DFT results

[r²SCAN] SmRhIn in P-62m (remark: 4f levels left out): calculated band gap = 0.00 eV
[HSE] CsCuGeSe3 in P4212: calculated band gap = 2.21 eV
[TASK] Sc2SnO4 in Pnma: calculated band gap = 3.18 eV
[DD-r2SCANH with spin-orbit coupling] CuMg2InTe4 in I-42m: calculated band gap = 1.79 eV
[HSE] AgNbS2 in R3m: calculated band gap = 0.33 eV
[HSE] RbKTe2 in P-62m: calculated band gap = 1.01 eV
[HSE] Th3As4 in Pnma: calculated band gap = 0.00 eV [experiment: Th3As4 (I-43d): band gap 0.43 eV (experimental value quoted from the Gmelin handbook)]
[DD-RSH-CAM with spin-orbit coupling] Mg5Ga6O14 in P-1: calculated band gap = 6.35 eV
[HSE] AuRhS2 in Pmmm: calculated band gap = 0.00 eV
[r2SCAN+rVV10] In2SiCl6 in Fm-3m: calculated band gap = 2.31 eV
[HSE] BaIrF6 in R-3: calculated band gap = 2.15 eV
[HSE] Sc2WO6 in P42/mnm: calculated band gap = 3.95 eV
[HSE] Cu2CdSiS4 in I-42m: calculated band gap = 2.30 eV [experiment: Cu2CdSiS4 (orthorhombic, Pmn21): band gap 2.45 eV]
[HSE] AgVO3 in R3c: calculated band gap = 2.90 eV
[DD-r2SCANH with spin-orbit coupling] Tl5TiF9 in Pmc21: calculated band gap = 5.18 eV
[HSE] SrTi2SnO6 in R3m: calculated band gap = 2.57 eV
[HSE] Cu4TiTeSe3 in R3m: calculated band gap = 1.90 eV
[B3LYP] MgAu2O4 in I41/a: calculated band gap = 3.31 eV
[HSE] LiPaO3 in Cmcm: calculated band gap = 4.26 eV
[HSE] ZrTiO4 in I41/a: calculated band gap = 4.89 eV [experiment: ZrTiO4 (alloy, Pbcn): band gap 3.65 eV (diffuse reflectance at room temperature)]
[HSE] Rb8Ge4Sb4O3S13I4 in P1: calculated band gap = 1.04 eV
[HSE] RbCuHfS3 in Cmcm: calculated band gap = 1.66 eV [experiment: band gap 1.7 eV (powder, diffuse reflectance)]
[r2SCAN+rVV10] AlSb in Cm: calculated band gap = 0.61 eV [experiment: AlSb (phase not stated): band gap 1.6 eV (indirect, approximate absorption edge, optical absorption)]
[r²SCAN] AcVO3 in Pm-3m: calculated band gap = 0.00 eV
[HSE] K2BaYSe3I in P21/m: calculated band gap = 2.87 eV
[r2SCAN+rVV10] Na6WNiAs4 in I222: calculated band gap = 0.20 eV
[r2SCAN+rVV10] molybdomenite (PbSeO3): calculated band gap = 3.47 eV [experiment: band gap 3.17 eV]
[HSE] Cu2ZnSiSe4 in I-4: calculated band gap = 1.94 eV [experiment: Cu2ZnSiSe4 (wurtz-stannite, Pmn21): band gap 2.2 eV (indirect, E parallel to c, extrapolated to 0 K)]
[HSE] AlGe2Si2As in Pmn21: calculated band gap = 1.18 eV
[r2SCAN+rVV10] Mg7Sn2Sb2 in R-3m: calculated band gap = 0.25 eV
[HSE] SrB2O4 in Pbcn: calculated band gap = 6.83 eV
[HSE] KAl2GeAs in P21/c: calculated band gap = 0.98 eV